Simulation summary

According to GGA-PBE, V_K× (site 1 of 2) in Rb3K3Au2O2 [P-4m2, #115] (30-atom simulation cell) (remark: doubtful: the moment doesn't fit the electron count, so bands are partly filled on this k-mesh) has a net spin moment of the cell of 0.544 μB and a largest spin moment on one atom of 0.172 μB.

According to PET-OMat-S+D3(BJ) (machine-learned potential), Mg3Zn3TeSe5 [P31m, #157] has an energy of formation of -0.9 eV per atom.

According to GGA-PBEsol, TaNbO5 [Pmc21, #26] has a lattice constant a of 3.784 Å, a lattice constant b of 7.333 Å and a lattice constant c of 6.195 Å.

At the GGA-PBEsol level, Ba3Al2Si2 [Immm, #71] shows a lattice constant a of 4.260 Å, a lattice constant b of 5.004 Å and a lattice constant c of 19.84 Å. In the lab, Ba3Al2Si2 (Immm) shows a = 4.204, b = 5.081, c = 19.57 Å (diffraction, on the paper's own axes).

At the GGA-PBE level, the (100) surface of CoNi2Si6 [Immm] (7.6 Å film) shows a calculated band gap of 0.0 eV.

According to GGA-PBE, the (11-20) surface of delafossite CuInO2 [R-3m] (10.1 Å film) has a mean distance to the nearest neighbour of 1.920 Å, a distance between the film's outermost nuclei of 8.413 Å and a shortest distance between two atoms of 1.827 Å.

At the GGA-PBEsol level, Ga_Tl in Zr3Tl [Pm-3n, #223] (1 of 8 replaced) shows a substitution energy of -0.6 eV.

At the r²SCAN level, the (111) surface of Nb [Im-3m] (13.2 Å film) shows a work function of 3.8 eV. As measured, it has a work function of 4.37 eV (single crystal, (111) face, recommended from several methods).

According to DFT-LDA, Se_B (site 2 of 3) in YB4 [P4/mbm, #127] (1 of 32 replaced) has a density of states within about 0.4 eV of the Fermi level of 0.134 states/eV per atom.

At the PET-OMAD-S (machine-learned potential) level, ScInN2 [R-3m] shows a shear modulus (Hill average) of 102.8 GPa, a Young's modulus (Hill average) of 258.6 GPa, an elastic constant C11 of 353.4 GPa, an elastic constant C12 of 110.0 GPa, an elastic constant C13 of 87.65 GPa and an elastic constant C33 of 328.9 GPa.

According to GGA-PBEsol, InGaAlSb2As [C2, #5] has a density of 5.137 g/cm³, a mean distance to the nearest neighbour of 2.570 Å, a lattice constant a of 6.113 Å, a lattice constant b of 18.34 Å, a lattice constant c of 6.113 Å and a β of the conventional cell of 90.07 °.

At the DFT-LDA level, a (110)-oriented B1 CaSe surface (10.5 Å thick film) (remark: doubtful: it includes the strain energy of another functional's geometry) shows a surface energy of 1.0 J/m².